With vdW-DF2, we obtain for W₃VN₄ [P3m1] a computed band gap of 0.00 eV.
With M05-2X, we obtain for InGa₃Al₂N₆ [P3m1] a computed band gap of 5.43 eV.
With DD-RSH-CAM, we obtain for AgBiSTe [R3m] a computed band gap of 0.97 eV.
With HSE06, we obtain for Ba₂CaScSb₂ [P4̄m2] a computed band gap of 0.00 eV.
With vdW-DF2, we obtain for MgScCoNi3 [R3m] a computed band gap of 0.00 eV.
In the lab, unstrained CdS (P63mc) shows a band gap of 2.42 eV (bulk). With GW (G₀W₀@r2SCAN), we obtain for rock-salt cadmium sulfide ([110] axis strained uniaxially by +0.5%) a computed band gap of 1.21 eV.
Calculations on BaBi₂O₄ [Cmcm] with GW (G₀W₀@r2SCAN) yield a computed band gap of 1.67 eV.
With evGW@r2SCAN, we obtain for AgZnSO4F [C2/c] a computed band gap of 6.37 eV.
Calculations on CaMgRh2Ge2 [P-3m1] with r²SCAN yield a computed band gap of 0.00 eV.
When GaPO4 (P3121) is measured, the band gap is 7.1 eV. Calculations on GaPO₄ (gallium phosphate) [I4̄] with PBEsol yield a computed band gap of 4.80 eV.
With DD-RSH-CAM, we obtain for Cs2KAsF6 [Fm-3m] a computed band gap of 8.52 eV.
Calculations on InGa₃Sb₃As [Pmm2] with HSEsol+SOC (remark: doubtful: so small a gap may close between the k-points) yield a computed band gap of 0.07 eV.